hexagonal O3 Pt1 Sr1 (P6_322), in the CaPtO3 lattice | evGW0@r2SCAN | calculated smallest direct gap: 4.966 eV
monoclinic Ba1 Bi2 O6 Sr1 (Cm) | HSE06 | calculated smallest direct gap: 1.785 eV | median energy of optical transitions: 4.905 eV
trigonal Bi1 O6 Pt1 Tl1 (P312), (10-10)-plane biaxial strain: +1.6% | HSE06 (remark: doubtful) | calculated smallest direct gap: 1.081 eV
monoclinic Hg1 Li2 S2 Sn1 Te2 (C2) | LC-ωPBE | calculated smallest direct gap: 6.369 eV
PbFCl-type LaSF, (001)-plane biaxial strain: +1% | GW (G0W0@PBE) | calculated smallest direct gap: 2.780 eV [experiment: unstrained LaSF (tetragonal, PbFCl type, P4/nmm): optical gap = 3.0 eV (diffuse reflectance)]
trigonal Al3 As4 In3 P2 (P3m1) | HSE06 | calculated smallest direct gap: 1.377 eV | harmonic average of the effective mass of holes over crystal directions: 0.229 m_0
M'-YTaO4, under +2.4% shear between [010] and [001] | DD-r2SCANH | calculated smallest direct gap: 7.026 eV [experiment: unstrained YTaO4 (C2/c): band gap = 5.0 eV (transmittance)]
RbCaH3 (Pm-3m), +2.4% biaxial strain in the (001) plane, other dimensions held | PBEsol+D3(BJ) | calculated smallest direct gap: 3.038 eV
Rb3SbF6 (R3), +2% biaxial strain in the (0001) plane, other dimensions held | r2SCAN | calculated smallest direct gap: 5.006 eV
Pb6Zn4Se4TeS5 (Pm), on the lattice of Pb6Sn4Se4TeS5 | HSE06 | calculated smallest direct gap: 1.441 eV
trigonal Cd4 Pb2 S1 Se5 (P3m1) | HSE06 | calculated smallest direct gap: 1.946 eV | harmonic average of the effective mass of holes over crystal directions: 1.258 m_0
monoclinic C6H6INO (P2_1), P = 1 GPa | LDA | calculated smallest direct gap: 3.379 eV
trigonal Be5 Cd3 S4 Se4 (P3m1), P = 12 GPa | TASK | calculated smallest direct gap: 1.530 eV
triclinic C15H26O3S (P1), P = 0.5 GPa | evGW0@r2SCAN | calculated smallest direct gap: 7.440 eV
t-HfO2 | HSE06 | calculated smallest direct gap: 6.412 eV [experiment: HfO2 (monoclinic, P21/c): smallest direct gap = 5.61 eV (powder, 300 K, diffuse reflectance)]
trigonal Al2 Cd2 Se3 Te2 (P-3m1), in the Mg2Al2Se3Te2 lattice | LDA (VWN) | calculated smallest direct gap: 0.807 eV
AgNCO (Pm) | r2SCAN50 | calculated smallest direct gap: 5.952 eV | median energy of optical transitions: 9.976 eV
orthorhombic N1 O1 Sb1 (I2_12_12_1), uniaxial strain ε = -1.5% along [001] | HSE06 | calculated smallest direct gap: 2.938 eV | harmonic average of the effective mass of holes over crystal directions: 3.495 m_0 | ΔE vs. the undeformed cell: 0.280 meV per atom | uniaxial tensile stress (negative in compression): -0.285 GPa
hexagonal S2 W1 (P-6m2), P = 0.5 GPa | r2SCAN+D3(BJ) | calculated smallest direct gap: 1.922 eV [experiment: S2 W1 (P63/mmc): smallest direct gap = 1.97 eV (roughly, as the A exciton's energy, at an unstated temperature, by spectroscopic ellipsometry, on exfoliated multilayer flakes)]
monoclinic C3H6NSb (C2/c), P = 2 GPa | HSE06+D3(BJ) | calculated smallest direct gap: 4.235 eV
monoclinic F8 Ga2 Hf1 (C2/m) | evGW0@r2SCAN | calculated smallest direct gap: 7.694 eV
orthorhombic Ba2 Se3 Sr2 Te1 (Pmmm), (001)-plane biaxial strain: +1% | HSE06 | calculated smallest direct gap: 2.678 eV | ΔE vs. the undeformed cell: 1.615 meV per atom | average in-plane stress (σxx + σyy)/2 (tensile > 0): 0.732 GPa
perovskite YScO3, uniaxial strain ε = +0.5% along [100] | HSE06 | calculated smallest direct gap: 6.292 eV | median energy of optical transitions: 10.24 eV
monoclinic Al1 K1 S2 (C2) | SCAN | calculated smallest direct gap: 3.933 eV